Formula  Symmetry  Case  measured  Functional  Remark  Result
silver orthothiophosphate  Pmn2_1  -2.4% uniaxial strain along [010]  unstrained Ag3PS4 (Pmn21): optical gap 2.43 eV (at room temperature, by diffuse reflectance)  HSE06  -  calculated smallest direct gap 2.216 eV
Pb2SBr2  R-3m  -  -  DD-RSH-CAM  -  calculated smallest direct gap 2.326 eV
hexagonal chromium disilicide  -  +1.5% biaxial strain in the (0001) plane  unstrained CrSi2 (P6222): smallest direct gap 0.67 eV (optical absorption)  LC-ωPBE  -  calculated smallest direct gap 6.100 eV
C7H7BrN2O  P-1  -  -  vdW-DF3-opt2  -  calculated smallest direct gap 2.302 eV
Ti2MoS2Se4  P3m1  -  -  HSEsol  -  calculated smallest direct gap 1.208 eV
NaMg2AlSeS3  Cm  -1% biaxial strain in the (010) plane  -  HSE06  -  calculated smallest direct gap 4.247 eV; energy relative to the unstrained cell 0.904 meV/atom; mean in-plane stress, positive in tension -0.549 GPa
ordered Ga0.5Sc0.5N  P-3m1  -  -  r²SCANh  -  calculated smallest direct gap 3.052 eV
GeSi7C2  Cm  -  -  GFN1-xTB (tight binding)  doubtful: the gap is so narrow that the bands may be crossed or inverted  calculated smallest direct gap 0.253 eV